Ga2NiPt (P4/mmm, #123) by GGA-PBEsol => lattice constant a 3.016 Å, lattice constant c 5.851 Å, density 12.27 g/cm³, mean distance to the nearest neighbour 2.553 Å, shortest distance between two atoms 2.518 Å
Pb2TeS (P4/mmm) by PET-OMAD-S (machine-learned potential) => shear modulus (Hill average) 22.80 GPa, Young's modulus (Hill average) 58.91 GPa, energy of mixing from PbS and PbTe in the Fm-3m structure 78.69 meV/atom, Poisson's ratio (Hill average) 0.292, longitudinal speed of sound in a polycrystal 3.123 km/s, transverse speed of sound in a polycrystal 1.693 km/s
silver indium ditelluride (AgInTe2) (I-42d, #122) by SevenNet-0 (machine-learned potential) => volume 35.2 Å³/atom; vs expt.: volume 33.02 Å³/atom (diffraction)
ferroelectric orthorhombic zirconium oxide (100) surface, 7.9 Å slab by rigid-ion Morse (force field) => surface energy 2.11 J/m2; vs expt.: ZrO2 (amorphous): mean surface energy 0.5 J/m² (surface in air, drop solution calorimetry)
AsBaPRh2 (100) surface (I4mm, #107), 7.9 Å slab by PW91 => work function 3.52 eV
ordered GaTe0.5Se0.5 (R3m, #160), isolated sheet, 3-layer by HSE06@PBE (remark: doubtful) => electron affinity 3.63 eV
ordered In0.5Ga0.5AlSe2.5S0.5 (Pm, #6) by r2SCAN+D3(BJ) (remark: doubtful: it includes the strain energy of another functional's geometry) => formation energy -0.82 eV/atom
tantalum(V) oxide (Ta2O5) (Pmmn, #59), (010) slab, 13.1 Å slab by SevenNet-0 (machine-learned potential) => surface energy 0.61 J/m2
H4LaSc (R-3m, #166) by PW91 => density of states within about 0.2 eV of the Fermi level 0.327 states/eV per atom
AlClH6O4 (C2/c, #15) by GGA-PBEsol => lattice constant a 8.645 Å, lattice constant b 13.20 Å, lattice constant c 5.144 Å
ordered Ga0.6Al0.4As0.2Sb0.8 (Imm2, #44) by GGA-PBEsol => theoretical widest gap near the Fermi level 0.280 eV, theoretical gap between filled and empty levels 0.280 eV
elemental tin (Sn) (Cmce, #64), (001) slab, 6.5 Å slab by GGA-PBE => mean distance to the nearest neighbour 3.085 Å, distance between the film's outermost nuclei 4.933 Å, shortest distance between two atoms 3.044 Å